crystal & space group & experiment & theory & remark & result \\
\hline
hexagonal GaS & - & formation enthalpy = -50 kcal/mol, or -1.08 eV/atom (298 K) & RPBE & it relaxed far from the starting structure & heat of formation -0.64 eV/atom \\
BaSi2O5 & Pnma & volume = 15.05 Å³/atom (diffraction) & B3LYP & - & mean atomic volume 15.7 A^3/atom \\
EuF3 & Pnma & - & BLYP & - & magnetic moment 1.50 μB/atom \\
KSb5S8 & Pc & - & revPBE & it relaxed far from the starting structure & lattice parameter a 9.444 Å; cell length b 21.517 Å; unit-cell parameter c 14.266 Å; β 135.65 ° \\
BaFeSi4O10 & P4/ncc & bulk modulus = 62 GPa (gillespite I (tetragonal), single crystal, isothermal, static compression) & optB86b-vdW & - & K0 85 GPa \\
Ir2S3 & #60 & - & r²SCAN0 & - & lattice parameter a 8.442 Å; cell length b 5.988 Å; unit-cell parameter c 6.135 Å \\
dolomite CaMg(CO3)2 & #148 & C33 = 113 GPa (dolomite, 298 K), C44 = 39.8 GPa (dolomite, 298 K) & DFT-PBEsol & - & stiffness matrix element C33 110 GPa; stiffness matrix element C44 40.2 GPa; stiffness matrix element C66 65.9 GPa \\
CsYZnSe3 & Cmcm & - & optB86b-vdW & - & heat of formation -1.48 eV/atom \\
HgCl & I4/mmm & volume = 27.35 Å³/atom (diffraction) & DFT-r2SCAN & - & mean atomic volume 28.3 A^3/atom \\
A15 V3Ga & - & a = 4.817 Å (A15) & r²SCAN+D3 & - & lattice parameter a 4.778 Å \\
NbI5 & #2 & NbI5 (phase not stated): formation enthalpy = -268.6 kJ/mol (298 K) & DFT-PBEsol & - & heat of formation -0.42 eV/atom \\
chalcopyrite ZnGeAs2 & - & volume = 22.40 Å³/atom (diffraction) & HSEsol & - & mean atomic volume 22.1 A^3/atom \\
L12 Cu3Au & - & bulk modulus = 152 GPa & MS2 & - & K0 170 GPa \\
B1 GdAs & - & a = 5.862 Å (298 K) & revPBE & - & lattice parameter a 5.935 Å \\
Tl2Te & #15 & volume = 32.68 Å³/atom (293 K, diffraction) & PBE0 & - & mean atomic volume 35.2 A^3/atom \\
KVO3 & #57 & refractive index = 1.901 (at 589 nm, greatest principal value), size of the birefringence = 0.142 & DFT-HSE06 & of the electrons alone, at long wavelengths & refraction index 1.70; birefringence 0.0845 \\
orthorhombic ZnSiN2 & - & - & revTPSS & - & heat of formation -0.80 eV/atom \\
AlSb & #216 & bulk modulus = 59.4 GPa (300 K) & PBE0 & - & K0 57 GPa \\
δ′-LiAl3 & - & - & optB86b-vdW & - & isotropic modulus of rigidity 43.5 GPa; orientation-averaged Young's modulus 106 GPa; ν (polycrystalline) 0.224; stiffness matrix element C11 134 GPa; stiffness matrix element C12 29.5 GPa; stiffness matrix element C13 29.5 GPa \\
BiTeCl & #186 & band gap = 0.77 eV (an absorption edge that doping may raise slightly, at 5 K, by infrared transmission, on thin flakes) & r²SCANh & - & computed bandgap 2.04 eV \\
zinc-blende ZnS & #216 & formation enthalpy = -206 kJ/mol (zincblende, 298.15 K) & DFT-PBE & - & heat of formation -0.82 eV/atom \\
hausmannite (Mn3O4) & - & - & PBEsol+U, on the crystal relaxed again in that & - & highest Γ-point phonon frequency including LO-TO splitting 676 cm^-1 \\
CsNbB2O6 & #31 & a = 7.527, b = 3.988, c = 9.717 Å (diffraction, on the paper's own axes) & BLYP & - & lattice parameter a 7.662 Å; cell length b 4.156 Å; unit-cell parameter c 9.952 Å \\
rock-salt ZrC & #225 & longitudinal speed of sound = 8.24 km/s (298 K), Debye temperature = 690 K (NaCl type, from elastic constants) & revPBE & - & P-wave velocity 8.11 km/s; transverse sound velocity vt 4.94 km/s; θ_Debye 687 K \\
EuGa2Se4 & Fddd & - & r²SCANh & - & Eu spin moment 6.95 μ_B \\
titanite (CaTiSiO5) & #15 & bulk modulus = 131.4 GPa (titanite structure, A2/a, isothermal, high-pressure phase, fit to data above 3.6 GPa, K' fixed at 4, high-pressure X-ray diffraction) & r²SCAN+D3, Reuss's bound, as under hydrostatic pressure & - & K0 135 GPa \\
K2Mg(CO3)2 & #166 & - & optB86b-vdW & - & mean atomic volume 12.0 A^3/atom \\
K2EuSiSe5 & #14 & - & DFT-PBE & - & Eu spin moment 6.79 μ_B \\
Au & #225 & shear modulus = 27.6 GPa, Young's modulus = 78 GPa (293 K), Poisson's ratio = 0.42 (fcc), C11 = 190 GPa, C12 = 163.8 GPa (fcc, single crystal, 298 K, adiabatic) & OFR2 & - & isotropic modulus of rigidity 19.3 GPa; orientation-averaged Young's modulus 55.8 GPa; ν (polycrystalline) 0.444; stiffness matrix element C11 181 GPa; stiffness matrix element C12 159 GPa; stiffness matrix element C13 159 GPa \\
rock-salt VO & Fm-3m & - & vdW-DF2 & in its own antiferromagnetic order & magnetic moment 0.00 μB/atom \\
skutterudite CoAs3 & Im-3 & - & optB88-vdW & - & isotropic modulus of rigidity 83.5 GPa; orientation-averaged Young's modulus 201 GPa; ν (polycrystalline) 0.201; stiffness matrix element C11 240 GPa; stiffness matrix element C12 47.7 GPa; stiffness matrix element C13 47.7 GPa \\
iridarsenite (IrAs2) & - & volume = 17.34 Å³/atom (diffraction) & r²SCAN-L & - & mean atomic volume 18.0 A^3/atom \\